When VSnTe4 (space group P2/m) is calculated with rVV10, the cell volume per atom is 30.2 Å³ per atom. We ran DFT-PBEsol on Al3PAsSb (space group P3m1) and found that its cell volume per atom is 24.1 Å³ per atom. We ran DFT-PBE on Ga4AlAs5 (space group Cm) (+1% uniaxial strain along [010]) and found that its effective mass of electrons is 0.03 mₑ. When GaAlNAs (space group P3m1) is calculated with DFT-PBE, the D(E) averaged from about 0.2 eV below to about 0.2 eV above EF is 0.108 states/eV per atom. We ran DFT-r2SCAN on BaCaNb2O6 (space group P4/mmm) (at 10 GPa) and found that its a-axis lattice constant is 3.986 Å, its lattice parameter c is 7.958 Å, its crystallographic density Dx is 6.030 g/cm³, its average nearest-neighbour interatomic distance is 2.141 Å and its mean Ca-site bond distance (CN = 12) is 2.774 Å. We ran MACE-MPA-0 (machine-learned potential) on HfTeO4 (space group Cmmm) and found that its formation enthalpy is -2.33 eV atom⁻¹. When SnGeS2 (space group P4/mmm) is calculated with PET-OMAD-S (machine-learned potential), the compression modulus is 68 GPa. We ran DFT-PBEsol on ScAlO3 (space group R3c) (-3.6% strain applied along the [0001] axis) and found that its a-axis lattice constant is 5.103 Å, its lattice parameter c is 12.67 Å, its crystallographic density Dx is 4.182 g/cm³, its average nearest-neighbour interatomic distance is 1.907 Å, its shortest Sc nearest-neighbour distance is 2.055 Å and its distance from Sc to its farthest first-shell neighbor is 2.214 Å. Measurements on unstrained ScAlO3 (perovskite, Pnma) find a density of 4.28 g/cm³. We ran DFT (LDA) on IrCo2Al (space group P4/mmm) (remark: doubtful: it includes the strain energy of another functional's geometry) and found that its formation enthalpy is -0.20 eV atom⁻¹. When InAlO3 (space group R32) is calculated with DFT-PBE, the calculated E_gap is 2.32 eV. We ran PET-OMat-S (machine-learned potential) on Fe2CoNi (space group Imm2) and found that its cell volume per atom is 11.2 Å³ per atom. When TiNbN2 (space group P4/mmm) is calculated with PET-MAD-S 1.6 (machine-learned potential), the formation enthalpy is -1.56 eV atom⁻¹. We ran DFT-PBEsol on FeCo2IrAl8 (space group P4/mmm) (at 4 GPa) and found that its calculated E_gap is 0.00 eV. When MgZnSn2O6 (space group R3) ((0001) in-plane biaxial strain of +3.6%) is calculated with LAK (remark: doubtful: it includes the strain energy of another functional's geometry), the strain energy per atom is 23.35 meV atom⁻¹. When MoFeCuMg (space group P4mm) (cell parameters taken from MoFeCuIn) is calculated with DFT-PBEsol, the magnetic moment is 0.44 μ_B/atom. We ran DFT-PBE on Cs4SnPBr3 (space group P-6m2) (on the lattice of Cs4SnPI3) and found that its average nearest-neighbour interatomic distance is 3.513 Å and its mean Br-site bond distance (CN = 6) is 3.950 Å. We ran MACE-MPA-0 (machine-learned potential) on orthorhombic LaInO3 (space group Pnma) (+0.75% uniaxial strain along [010]) and found that its cell volume per atom is 14.4 Å³ per atom. Experimentally, unstrained LaInO3 (Pnma) has a volume of 13.97 Å³/atom (295 K, diffraction). When CsGaS2-mC16 ((001) in-plane biaxial strain of -1.2%) is calculated with PET-OMAD-S (machine-learned potential), the cell volume per atom is 29.6 Å³ per atom. In experiments on unstrained CsGaS2 (C2/c), the volume is 30.83 Å³/atom (diffraction). When Ge2ZrTiO6 (space group Amm2) is calculated with SCAN (remark: doubtful: it includes the strain energy of another functional's geometry), the formation enthalpy is -2.49 eV atom⁻¹. When CuAl (space group Pm-3m) (cell parameters taken from NiAl) is calculated with DFT-PBE, the average nearest-neighbour interatomic distance is 2.507 Å and the mean Cu-site bond distance (CN = 8) is 2.507 Å. We ran DFT-r2SCAN on Ga2AlSb3 (space group C2/m) and found that its D(E) averaged from about 0.2 eV below to about 0.2 eV above EF is 0.331 states/eV per atom. We ran PET-MAD-S 1.6 (machine-learned potential) on Hg5SSe4 (space group R3m) (+2% uniaxial strain along [0001]) and found that its strain energy per atom is 1.903 meV atom⁻¹ and its applied uniaxial stress (σ > 0 for tension) is 1.097 GPa. We ran PW91 on antiperovskite Mn3ZnC (ferromagnetic (111) planes stacked antiferromagnetically) and found that its calculated E_gap is 0.00 eV. We ran r2SCAN+D3(BJ) on Cd3Br4Cl2 (space group P-1) (ε_biax = -3.6% in the (100) plane, all other strains zero) and found that its calculated E_gap is 3.63 eV.